First-principles data

W5Mo2 (Fmmm, no. 69), +2.25% biaxial strain in the (100) plane
functional: SevenNet-0 (machine-learned potential)
elastic strain energy: 12.61 meV/atom
direction-averaged in-plane stress σip (positive for tension): 5.423 GPa

YScSi2O7 (C2/c), C2 order with 33% unlike pairs
functional: DFT (PBEsol)
formation energy from the elements: -3.29 eV/atom

GeSSe, sheet
functional: r2SCAN meta-GGA
remark: doubtful: it includes the strain energy of another functional's geometry
formation energy from the elements: -0.19 eV/atom

V3CrO8 (Cmmm), +1.5% biaxial strain in the (001) plane, other dimensions held
functional: revPBE
density of states within about 0.4 eV of the Fermi energy: 0.414 states/eV per atom
spin polarization ratio near the Fermi energy: 86.20 %
max. atomic spin moment ms: 2.465 μB

SrZrO3 (Amm2, no. 38)
functional: DFT-LDA
formation energy from the elements: -3.63 eV/atom
lab value: SrZrO3 (Pnma): formation enthalpy = -422.6 kcal/mol, or -3.665 eV/atom (298 K)

TiCrB (P-62m), on the lattice of TiCrP
functional: DFT (PBE)
density of states within about 0.2 eV of the Fermi energy: 0.794 states/eV per atom
spin polarization ratio near the Fermi energy: 16.35 %
max. atomic spin moment ms: 1.363 μB

BaNb3O6 (R3m, no. 160), +1% uniaxial strain along [0001]
functional: DFT (PBEsol)
volume per atom: 12.2 Å3/atom
lab value: unstrained BaNb3O6 (R3m): volume = 13.19 Å³/atom (diffraction)

Zn3As2 (Pn-3m, no. 224), at 3 GPa
functional: RPBE
remark: doubtful
density of states within about 0.2 eV of the Fermi energy: 0.126 states/eV per atom

LiCuS (F-43m, no. 216), at 4 GPa
functional: DFT (PBEsol)
computed min. direct gap: 1.147 eV

Ga3AlB2N6 (Cm)
functional: rev-vdW-DF2
volume per atom: 11.6 Å3/atom

wurtzite AlP, +2% uniaxial strain along [1-100], other dimensions held
functional: PET-OMAD-S (machine-learned potential)
frequency of the lowest Γ-point optical mode (negative values denote imaginary frequencies): 98.82 cm^-1

MgHgS2 (R3m, no. 160), -2.4% biaxial strain in the (0001) plane
functional: DFT-LDA
elastic strain energy: 8.855 meV/atom
direction-averaged in-plane stress σip (positive for tension): -2.473 GPa